{"formula": "cubic intermetallic TiIrBi", "sg": "F-43m, No. 216", "xc": "r²SCAN", "formation enthalpy [eV per atom]": -0.56}
{"formula": "tetragonal Be2SiTe4", "sg": "I-4, No. 82", "xc": "r²SCAN+rVV10", "formation enthalpy [eV per atom]": -0.26}
{"formula": "orthorhombic indium sulfide (InS)", "sg": "Pnnm, No. 58", "xc": "r²SCAN", "formation enthalpy [eV per atom]": -0.70, "experiment": "formation enthalpy -140.6 kJ/mol (298 K)"}
{"formula": "orthorhombic ordered Cd0.5Zn0.5Sb2", "sg": "P212121, No. 19", "xc": "r²SCAN", "formation enthalpy [eV per atom]": -0.07}
{"formula": "tetragonal magnesium cadmium oxide (Mg11CdO12)", "sg": "P4/mmm, No. 123", "xc": "HSE06", "formation enthalpy [eV per atom]": -2.61}
{"formula": "cubic intermetallic NaCd12In", "sg": "Fm-3c, No. 226", "xc": "PBEsol", "formation enthalpy [eV per atom]": 0.00}
{"formula": "rhombohedral CdGa4ON4", "sg": "R3m, No. 160", "case": "without spin polarization", "xc": "r²SCAN", "formation enthalpy [eV per atom]": -0.73}
{"formula": "CaCoN", "sg": "P42/mmc", "xc": "r²SCAN", "formation enthalpy [eV per atom]": -0.71}
{"formula": "rhombohedral NbGeSiP4", "sg": "R3m, No. 160", "xc": "r²SCAN+D4", "formation enthalpy [eV per atom]": -0.33}
{"formula": "orthorhombic BaSi2", "xc": "r²SCAN", "formation enthalpy [eV per atom]": -0.46, "experiment": "formation enthalpy -36.6 kcal/mol (298 K)"}
{"formula": "TiNb2O", "sg": "P21/m", "xc": "r²SCAN+rVV10", "formation enthalpy [eV per atom]": -1.32}
{"formula": "rhombohedral sodium thallium fluoride (Na3TlF6)", "sg": "R3, No. 146", "xc": "r²SCAN+rVV10", "formation enthalpy [eV per atom]": -2.65}
{"formula": "Sr2PbTiO6", "sg": "P21/c", "xc": "r²SCAN", "formation enthalpy [eV per atom]": -2.66}
{"formula": "monoclinic DyInI3Cl", "sg": "P21/c, No. 14", "xc": "r²SCAN+rVV10", "formation enthalpy [eV per atom]": -1.46}
{"formula": "monoclinic calcium iron palladium hydride (Ca2FePdH6)", "sg": "C2/m, No. 12", "xc": "r²SCAN", "formation enthalpy [eV per atom]": -0.45}
{"formula": "tetragonal lithium indium aluminum telluride (Li3In2AlTe6)", "sg": "I-42d, No. 122", "xc": "r²SCAN", "formation enthalpy [eV per atom]": -0.81}
{"formula": "cubic Ge(BO3)Cl", "sg": "P213, No. 198", "xc": "HSE06", "formation enthalpy [eV per atom]": -1.88}
{"formula": "Ag6Al7O12", "sg": "P-31m", "xc": "r²SCAN", "formation enthalpy [eV per atom]": -2.29}
{"formula": "Cs4B6Sb11", "sg": "C2/m", "xc": "HSE06", "formation enthalpy [eV per atom]": -0.19}
{"formula": "tetragonal lithium indium phosphide (LiInP2)", "sg": "P-421m, No. 113", "xc": "r²SCAN+rVV10", "formation enthalpy [eV per atom]": -0.42}
{"formula": "triclinic W3Si2O13", "sg": "P-1, No. 2", "xc": "r²SCAN+U", "formation enthalpy [eV per atom]": -2.47}
{"formula": "Be2PH", "sg": "Pm", "xc": "r²SCAN+rVV10", "formation enthalpy [eV per atom]": -0.23}
{"formula": "tetragonal magnesium beryllium telluride (MgBeTe2)", "sg": "I-42d, No. 122", "xc": "HSE06", "formation enthalpy [eV per atom]": -0.73}
{"formula": "monoclinic actinium chromium oxide (Ac2CrO6)", "sg": "C2/c, No. 15", "xc": "r²SCAN+U", "formation enthalpy [eV per atom]": -3.02}
{"formula": "triclinic Ba7SrCaSi12O15(CN2)6N8", "sg": "P1, No. 1", "xc": "PBE0", "formation enthalpy [eV per atom]": -1.78}
{"formula": "tetragonal titanium nitride (TiN2)", "sg": "I4/mmm, No. 139", "xc": "r²SCAN", "formation enthalpy [eV per atom]": -1.18}
{"formula": "hexagonal Ta2NbC2N", "sg": "P63/mmc, No. 194", "xc": "r²SCAN", "formation enthalpy [eV per atom]": -0.85}
{"formula": "orthorhombic intermetallic BaPt3Zn2", "sg": "Cmmm, No. 65", "xc": "optB86b-vdW", "formation enthalpy [eV per atom]": -0.61}
{"formula": "orthorhombic vanadium molybdenum oxide (V2MoO8)", "sg": "Cmm2, No. 35", "xc": "r²SCAN+rVV10", "formation enthalpy [eV per atom]": -2.31}
{"formula": "tetragonal CHB", "sg": "P4/nmm, No. 129", "xc": "r²SCAN+rVV10", "formation enthalpy [eV per atom]": 0.02}
{"formula": "rhombohedral SnSb2Te4", "sg": "R3m, No. 160", "xc": "r²SCAN+rVV10", "formation enthalpy [eV per atom]": -0.17, "experiment": "SnSb2Te4 (R-3m): formation enthalpy -143.6 kJ/mol (powder, 298 K, EMF of concentration cells)"}
{"formula": "Ruddlesden-Popper Sr2TiO4", "sg": "I4/mmm, No. 139", "xc": "HSE06", "formation enthalpy [eV per atom]": -3.16, "experiment": "formation enthalpy -2287.4 kJ/mol (298 K)"}